DFT results

- ordered Cd0.5Hg0.5Se (I-42d): DFT (r2SCAN) formation energy -0.5 eV per atom
- Ag2SiTe4Zn (I-4): hybrid DFT (HSE06) formation energy -0.3 eV per atom
- BaCuLuS3 (Cmcm): DFT-PBEsol onset of strong absorption (10 per μm) 2.953 eV, reflectance at 589 nm 26.15 %, refractive index at 589 nm 3.089, extinction coefficient at 589 nm 0.112, refractive index at 193 nm 2.272, extinction coefficient at 193 nm 1.667
- 2H-copper(I) chromite, AFM ↑↓↑↓: DFT (r2SCAN) largest spin moment on one atom 2.749 μB, energy relative to the parallel start -0.595 meV per Cr atom; vs lab value: CuCrO2 (R-3m): ordered moment 2.8 μB (for Cr, give or take 0.2, the largest moment of an elliptical helix, at 5 K, by neutron diffraction, on a single crystal)